First-principles data

## Zn (zinc metal), (10-10)-oriented slab, ≈11-Å-thick layer
MS2 results
DOS near EF (about ±0.2 eV): 0.277 states/eV per atom

## Ni3Sn4 in C2/m, (110) surface, 7.7 Å film
r2SCAN meta-GGA results
vacuum work function: 4.58 eV

## matlockite PbFCl, substitutional indium impurity at the lead site, biaxial ε∥ = -1.5% on (001), 12.5% In
optB86b-vdW results
net spin magnetic moment per cell: 0.999 μ_B
largest on-site spin moment: 0.443 μ_B

## beta-InGaO3, (100)-oriented surface, film thickness 12.7 Å
DFT (PBEsol) results
electron affinity χ: 4.91 eV

## In4SbAs3 in No. 215
PET-OMat-S (machine-learned potential) results
cell volume per atom: 31.3 Å³/atom

## Si3CGe2 in Imm2, (100) surface, 3.6 Å film
DFT (PBE) results
electron affinity χ: 4.17 eV

## chalcopyrite CGSe, (110)-oriented surface, film thickness 4.0 Å
PBE+D3(BJ) results
electron affinity χ: 3.52 eV
observed: CuGaSe2 (I-42d): electron affinity 4 eV

## AgO (argentic oxide) in No. 131, substitutional nitrogen impurity at the oxygen site, substituted fraction x = 1/16
DFT (PBE) results
DOS near EF (about ±0.4 eV): 0.482 states/eV per atom

## CuGaSeTe in No. 9, (010)-oriented surface, film thickness 12.3 Å
DFT (PBEsol) results
electron affinity χ: 4.04 eV

## CdHgZnTe3 in P3m1, (11-20) surface, 6.7 Å film
DFT (PBEsol) results
electron affinity χ: 3.83 eV

## Sc2Ni2In in No. 127, neutral nickel monovacancy, 30-atom host supercell, chemical potentials taken from the elemental phases
PET-OMat-S (machine-learned potential) results
formation enthalpy: 0.87 eV

## betaII-trilithium vanadate
r2SCAN+rVV10 results
remark: doubtful
hole effective mass (harmonic mean over directions): 2.850 m_e

## SrCa3Mg8 in P3m1, Y substituting for Ca (next to 1 Ca, 12 Mg and 3 Sr), 1 in 9
WC results
DOS near EF (about ±0.4 eV): 0.728 states/eV per atom

## SnGe2STe2 in Cm, (010) surface, 6.3 Å film
WC results
remark: doubtful: it includes the strain energy of another functional's geometry
surface energy: 0.47 J/m^2

## alpha-germanium(II) selenide
rev-vdW-DF2 results
computed Eg: 0.63 eV
observed: band gap 1.16 eV (orthorhombic)

## Sr3Zn6Sb2As4 in C2/m
PW91 results
ΔEf: -0.61 eV atom⁻¹

## PtNiSi2 in No. 31, (100)-oriented surface, film thickness 5.2 Å
MACE-MPA-0 (machine-learned potential) results
surface energy: 1.59 J/m^2

## C (carbon) in No. 69, neutral carbon self-interstitial, 24 atoms/cell
rev-vdW-DF2 results
remark: doubtful: the moment doesn't fit the electron count, so bands are partly filled on this k-mesh
net spin magnetic moment per cell: 0.721 μ_B
largest on-site spin moment: 0.074 μ_B

## SnPtS2Se2 in No. 156, neutral platinum monovacancy, 24 atoms/cell
PW91 results
computed E_gap (HOMO-LUMO): 0.037 eV

## In3Ga3AlBN8 in Cm
HSE03 results
computed Eg: 1.49 eV

## Ca2PI in R-3m, (11-20) surface, 17.2 Å film
DFT (PBE) results
surface energy: 0.69 J/m^2

## sinoite (disilicon dinitride oxide), (110)-oriented surface, film thickness 9.4 Å
DFT (PBEsol) results
surface energy: 1.93 J/m^2

## FeCoB2 in No. 38, (010)-oriented surface, film thickness 7.2 Å
DFT (PBE) results
DOS near EF (about ±0.2 eV): 0.896 states/eV per atom
DOS spin polarization near EF: -50.16 %
largest on-site spin moment: 2.139 μ_B

## GeSn2SiO8 in Imm2
DFT (PBE) results
remark: doubtful: the cell and its end members may not have kept one structure
alloy formation enthalpy from the Immm parent compounds GeSi3O8 and GeSn3O8: 62.03 meV/atom

## cubic cesium cadmium trichloride in No. 221
HSE06@PBE results
computed Eg: 3.05 eV
observed: CsCdCl3 (P63/mmc): optical gap 4.75 eV (optical absorption)

## SiGe3 in No. 156, (11-20)-oriented surface, d_slab = 8.0 Å, hydrogen termination
DFT (PBE) results
electron affinity χ: 3.34 eV

## VWN2 in No. 44, substitutional niobium impurity at the vanadium site, substituted fraction x = 1/8
r2SCAN meta-GGA results
substitution energy E_sub: 0.52 eV

## delta1-molybdenum mononitride
DFT (PBE) results
DOS near EF (about ±0.4 eV): 0.565 states/eV per atom

## In2NP in No. 31, (100)-oriented surface, film thickness 7.6 Å
DFT (PBE) results
ionisation energy: 5.25 eV

## Pd2GeSi in P21/m, (010) surface, 5.2 Å film
DFT (PBEsol) results
computed Eg: 0.00 eV

## Ga2AlP2As in No. 156, (11-20)-oriented surface, film thickness 9.8 Å
DFT (PBE) results
electron affinity χ: 4.36 eV

## Cs2PbSnI6 in P4/mmm
r2SCAN meta-GGA results
hole effective mass (harmonic mean over directions): 0.065 m_e